How well do first-principles methods describe LiMnNbO4 (P4322)?

### Lattice constant c
| source | value | notes |
|---|---|---|
| lab | 8.531 Å | powder, X-ray diffraction |
| GGA-PBE | 8.695 Å | calculated |
| PBE+U | 8.638 Å | calculated |

### Lattice constant a
| source | value | notes |
|---|---|---|
| lab | 6.186 Å | powder, X-ray diffraction |
| GGA-PBE | 6.154 Å | calculated |
| PBE+U | 6.273 Å | calculated |